According to PET-OMat-S (machine-learned potential), ordered Ga0.5Al1.5S3 (space group R3) (-0.8% equibiaxial strain in (0001)) has a volume per atom of 17.6 Å³ per atom.
According to rigid-ion Morse (force field), GeO8Si2Sn (space group Imm2) (+1% axial strain in the [010] direction) has a volume per atom of 9.6 Å³ per atom.
At the TPSS level, rock-salt zirconium mononitride shows a volume per atom of 12.1 Å³ per atom. In the lab, it shows a volume of 11.99 Å³/atom (diffraction).
According to DFT (LDA), GeSi5N8 (space group I-4) has a volume per atom of 9.7 Å³ per atom.
At the DFT-r2SCAN level, Si5Sn (space group P3m1) (+2.4% equibiaxial strain in (0001)) shows a volume per atom of 23.2 Å³ per atom.
At the rVV10 level, BaO2Sn (space group Cmc21) shows a volume per atom of 19.7 Å³ per atom.
At the PET-OMAD-S (machine-learned potential) level, HfN3TiZr (space group P3m1) (-1.5% equibiaxial strain in (0001)) shows a volume per atom of 10.7 Å³ per atom.
At the rigid-ion Morse (force field) level, iron(III) oxide (Fe2O3) (space group R-3c) (+2% axial strain in the [11-20] direction) shows a volume per atom of 9.6 Å³ per atom. Measurements on unstrained Fe2O3 (R-3c) find a volume of 10.06 Å³/atom (diffraction).
According to DFT-r2SCAN, eta-AuSn4 (space group Ccce) (-0.75% biaxial strain in the (010) plane) has a volume per atom of 25.3 Å³ per atom. When unstrained AuSn4 (Aea2) is measured, the volume is 24.84 Å³/atom (diffraction).
According to MACE-MPA-0 (machine-learned potential), Mn3Ni2AgP3 (space group Amm2) (-1.6% biaxial strain in the (001) plane) has a volume per atom of 12.7 Å³ per atom.
At the SevenNet-0 (machine-learned potential) level, ordered MgS0.25Se0.75 (space group Pm) (-3.6% axial strain in the [001] direction) shows a volume per atom of 25.7 Å³ per atom.
According to PET-OMat-S (machine-learned potential), cerussite (PbCO3) (space group Pnma) has a volume per atom of 14.0 Å³ per atom. In experiments on it, the volume is 13.54 Å³/atom (diffraction).
At the DFT-PBE level, LaY3Mn4Si4 (space group P4mm) shows a volume per atom of 19.1 Å³ per atom.
At the DFT-PBE level, AlGaInP3 (space group Cm) (at 2 gigapascals) shows a volume per atom of 22.0 Å³ per atom.
At the DFT-PBEsol level, NiAl5 (space group P4/mmm) shows a volume per atom of 14.7 Å³ per atom.
According to PET-OMat-S (machine-learned potential), Sc4AlN5 (space group C2/m) (+2% biaxial strain in the (010) plane) has a volume per atom of 11.3 Å³ per atom.